DFT results

[HSE06] Ba2LaZrO6 in C2/m: elastic Debye temperature = 359.9 K
[PBEsol] monoclinic C₂Nb₃Si₂V in Pm, monoclinic: elastic Debye temperature = 544.0 K
[HSE06] tetragonal AuPd₂V in P4/mmm, tetragonal: elastic Debye temperature = 257.3 K
[PBEsol] tetragonal AgNa₂O₄P in I4̄2m, tetragonal: elastic Debye temperature = 332.9 K
[LDA] YInSTe in R3m: elastic Debye temperature = 200.5 K
[PBEsol] tetragonal Ga₂PoSe₄ in I4/m, tetragonal: elastic Debye temperature = 200.3 K
[PBEsol] orthorhombic Pb₄S₂SeTe in Cmmm, orthorhombic: elastic Debye temperature = 208.0 K
[PBEsol] orthorhombic K₂O₆RuZr in Amm2, orthorhombic: elastic Debye temperature = 389.6 K
[PBEsol] Lu5YO9 in P3m1: elastic Debye temperature = 320.7 K
[PBEsol] tetragonal AgAlS₄Si in I4̄, tetragonal: elastic Debye temperature = 320.2 K
[PBEsol] Ag2HgI4 in P-42m: elastic Debye temperature = 101.6 K [lab value: Ag2HgI4 (I-4): Debye temperature 82 K (from elastic constants, longitudinal and transverse sound velocities)]
[PBEsol] tetragonal H₆Mg₂Pb in P4/mmm, tetragonal: elastic Debye temperature = 325.4 K